Simulation summary

PdS6Br2 (P-1) | LDA (remark: doubtful: it includes the strain energy of another functional's geometry) | energy of formation -0.30 eV/atom
double perovskite barium ferromolybdate, (110) in-plane biaxial strain of -2.4%, no out-of-plane cell relaxation | PBEsol | density of states within about 0.2 eV of the Fermi level 0.171 states/eV per atom | spin polarisation near the Fermi level -96.79 % | largest spin moment on one atom 3.673 μB | energy relative to the unstrained cell 19.28 meV/atom | mean in-plane stress, positive in tension -10.21 GPa; vs observed: unstrained Ba2FeMoO6 (Fm-3m): ordered moment 4.1 μB (for Fe, 10 K, neutron powder diffraction)
RhNaCl6 (R-3) | SevenNet-l3i5 (machine-learned potential) | volume 26.7 Å³/atom
CuSiS2Se (C2/m), biaxial ε∥ = +2.4%, (001) plane | LDA | density of states within about 0.2 eV of the Fermi level 0.608 states/eV per atom
CuCoW2Nb4 (R-3m) | SevenNet-0 (machine-learned potential) | elastic constant C44 25.57 GPa | Poisson's ratio (Hill average) 0.435 | longitudinal speed of sound in a polycrystal 4.688 km/s | transverse speed of sound in a polycrystal 1.588 km/s | elastic Debye temperature 213.7 K
Al4V2Sc (I4/mmm), pressurized to 8 GPa | PET-OMAD-S (machine-learned potential) | volume 14.7 Å³/atom
Sn6Ge7Pb3 (Pm), pressurized to 1 GPa | HSE06 | density of states within about 0.4 eV of the Fermi level 0.116 states/eV per atom
PbFe7 (I4/mmm) | optB86b-vdW | density of states within about 0.2 eV of the Fermi level 0.805 states/eV per atom | spin polarisation near the Fermi level -17.52 % | largest spin moment on one atom 2.457 μB
Co8Ru (I4/mmm) | PBEsol | density of states within about 0.2 eV of the Fermi level 1.322 states/eV per atom | spin polarisation near the Fermi level -40.49 % | largest spin moment on one atom 1.706 μB
HfTi2B4 (Immm) | r²SCAN | elastic Debye temperature 828.1 K
C2H8N4O3 (P21/c), pressurized to 1.5 GPa | vdW-DF-C09 | computed band gap 5.21 eV
CuGaTe2 (copper gallium telluride) (P-4m2) | r²SCAN (remark: doubtful: the gap is so narrow that the bands may be crossed or inverted) | computed band gap 0.13 eV; vs observed: CuGaTe2 (chalcopyrite, I-42d): band gap 1.24 eV (direct)
InSb3S2Se2Te2 (Cm) | HSE06+D3(BJ) | computed band gap 0.41 eV
CrRb3Te4 (I-43m) | HSE12s | largest spin moment on one atom 3.271 μB
Ga2Ir (C2/m) | PBEsol | energy of formation -0.42 eV/atom
Co4WTi5 (P4/mmm) | PET-OMat-S (machine-learned potential) | lowest optical phonon at the zone centre (negative if imaginary) 57.88 cm⁻¹